{"formula": "ordered AgGaSe0.5S1.5", "sg": "C2", "case": "Co at the Ga position (Co_Ga)", "xc": "r2SCAN, against HSE06's band edges", "energy of the defect's acceptor level (E_VBM = 0) [eV]": 0.80, "ionisation energy of the defect's deepest level with respect to the closer band edge [eV]": 0.80, "peak emission energy Eem of the defect [eV]": 1.08, "classical energy barrier to non-radiative capture at the defect [eV]": 2.01}
{"formula": "BiAgKCl5", "sg": "C2/c", "xc": "HSEsol", "magnetic moment [μ_B/atom]": 0.00}
{"formula": "TbSeO3Cl", "sg": "Pnma", "xc": "HSE06 hybrid DFT", "remark": "without LO-TO splitting", "maximum zone-center phonon frequency (no LO-TO splitting) [1/cm]": 904}
{"formula": "Sc4SiN3", "sg": "P63/mmc", "case": "(20-21)-oriented surface", "xc": "r2SCAN meta-GGA", "surface energy γ [J m⁻²]": 1.85}
{"formula": "InY3", "sg": "P63/mmc", "case": "(30-31)-oriented surface", "xc": "DFT (PBEsol)", "surface energy γ [J m⁻²]": 1.10}
{"formula": "SmRb3F6", "sg": "P21/c", "xc": "G₀W₀@r2SCAN", "remark": "4f levels left out", "minimum direct G0W0 band gap (r2SCAN starting point) [eV]": 10.58, "direct QP gap minus fundamental QP gap (G_0W_0 from r2SCAN) [eV]": 0.04}
{"formula": "PdLi3", "sg": "Fm-3m", "xc": "r2SCAN meta-GGA", "calculated bandgap energy [eV]": 0.00}
{"formula": "Zr2Rh", "sg": "I4/mmm", "xc": "r2SCAN meta-GGA", "magnetic moment [μ_B/atom]": 0.00}
{"formula": "Y3VO6", "sg": "Cmc21", "xc": "r2SCAN+U", "bulk elastic modulus [GPa]": 145}
{"formula": "lithium zinc nitride (LiZnN)", "sg": "F-43m", "xc": "r2SCAN meta-GGA", "ΔHf [eV atom⁻¹]": -0.39, "experimental value": "formation enthalpy = -137 kJ/mol, or -0.475 eV/atom (powder, high-temperature oxide melt drop solution calorimetry)"}
{"formula": "Mo3Si4", "sg": "I4/mmm", "case": "Ne in an interstitial position (Ne_i)", "xc": "r2SCAN meta-GGA", "remark": "with the framework broken", "binding energy (BE) of one additional Ne atom [eV]": -8.47}
{"formula": "BaCu2O2", "sg": "I41/amd", "xc": "r2SCAN meta-GGA", "shear modulus [GPa]": 23, "modulus of elasticity [GPa]": 62}
{"formula": "Bi2Sc3Se", "sg": "Fddd", "case": "(103)-oriented surface", "xc": "r2SCAN+rVV10", "surface energy γ [J m⁻²]": 0.60}
{"formula": "NbTlOBr4", "sg": "C2", "xc": "HSE06 hybrid DFT", "calculated bandgap energy [eV]": 1.78}
{"formula": "Ca3Fe4V6O24", "sg": "P-1", "case": "(011) surface", "xc": "r2SCAN+U", "surface energy γ [J m⁻²]": 0.60}
{"formula": "ordered ZnSiAs0.5P1.5", "sg": "C2", "xc": "a fit to the RPA's screening (on r2SCAN's bands)", "inverse screening length [Å⁻¹]": 1.25}
{"formula": "rhombohedral LaAlO3", "sg": "R-3c", "xc": "HSE06 hybrid DFT", "calculated min. direct gap [eV]": 5.52, "mass density [g/cc]": 6.55, "energy relative to competing phases [meV atom⁻¹]": -44, "experimental value": "band gap = 5.6 eV (perovskite), density = 6.51 g/cm³ (rhombohedral perovskite)"}
{"formula": "Ta2Mo2O11", "sg": "R-3m", "xc": "r2SCAN+D4", "calculated bandgap energy [eV]": 3.11}
{"formula": "Ni4B3", "sg": "Pnma", "case": "interstitial Al", "xc": "r2SCAN meta-GGA", "remark": "with one B atom pushed out of its site, with the framework broken", "binding energy (BE) of one additional Al atom [eV]": -2.01}
{"formula": "Ti4SnC3", "sg": "P63/mmc", "xc": "r2SCAN+rVV10", "magnetic moment [μ_B/atom]": 0.00}
{"formula": "SnPd23Sb12Te12", "sg": "R3", "xc": "r2SCAN meta-GGA", "bulk elastic modulus [GPa]": 104}
{"formula": "In2Co21B6", "sg": "Fm-3m", "xc": "r2SCAN meta-GGA", "bulk elastic modulus [GPa]": 204}
{"formula": "Fe7Si4O16", "sg": "P21/c", "case": "(100)-oriented surface, on: cation, u: Fe 4", "xc": "r2SCAN+U with 4 eV on Fe", "H2O adsorption energy (ΔE_ads) at a cationic metal or metalloid center [eV]": -1.40, "NH3 adsorption energy (ΔE_ads) at a cationic metal or metalloid center [eV]": -1.60, "ΔΔE_ads(H2O − NH3) at a metal/metalloid ion site [eV]": 0.20}
{"formula": "Ga7PdAg8O16", "sg": "C2/m", "case": "(201)-oriented surface", "xc": "r2SCAN meta-GGA", "remark": "may be polar", "surface energy γ [J m⁻²]": 1.04}
{"formula": "SnScCuS3", "sg": "Cmc21", "xc": "r2SCAN meta-GGA", "calculated bandgap energy [eV]": 1.30}
{"formula": "Zn2BaO3", "sg": "Immm", "xc": "HSE06 hybrid DFT", "HSE06 Fermi surface complexity factor for electrons": 1, "HSE06 electron effective mass along the lightest direction [m_0]": 0.31, "largest principal electron effective mass (HSE06) [m_0]": 0.38, "HSE06 minimum direct CB1–CB2 splitting near the CBM [eV]": 2.03, "assured HSE06 conduction-band complexity factor": 1, "assured conduction-band density of states effective mass at the HSE06 level [m_0]": 0.33}
{"formula": "FeSbS", "sg": "P21/c", "xc": "r2SCAN+rVV10", "shear modulus [GPa]": 108, "modulus of elasticity [GPa]": 255}
{"formula": "Ga3LiAs2Se2", "sg": "P-4m2", "xc": "r2SCAN+rVV10", "bulk elastic modulus [GPa]": 55}
{"formula": "Ba5GeTa36O96", "sg": "C2", "xc": "HSE06 hybrid DFT", "calculated bandgap energy [eV]": 3.26}
{"formula": "CuIr2La2", "sg": "Immm", "case": "(112)-oriented surface, slab: large", "xc": "RPBE", "ΔE_OH* (RPBE) [eV]": -1.56, "ΔE_OOH* (RPBE) [eV]": 1.67, "DFT-RPBE adsorption energy of OH relative to that of OOH [eV]": -3.231}
{"formula": "vanadium oxyphosphate (VO(PO4))", "sg": "P4/nmm", "xc": "r2SCAN meta-GGA", "mass density [g/cc]": 3.27, "energy relative to competing phases [meV atom⁻¹]": 17, "cohesive energy Ec [eV atom⁻¹]": 5.58}
{"formula": "stannite InZn2CuS4", "sg": "I-42m", "xc": "the study of doping limits (r2SCAN, against HSE06's band edges)", "n-type doping limit below the conduction band minimum [eV]": 0.44, "p-type pinning energy relative to the VBM [eV]": 0.43, "doping limit (lesser of n-type and p-type) [eV]": 0.43}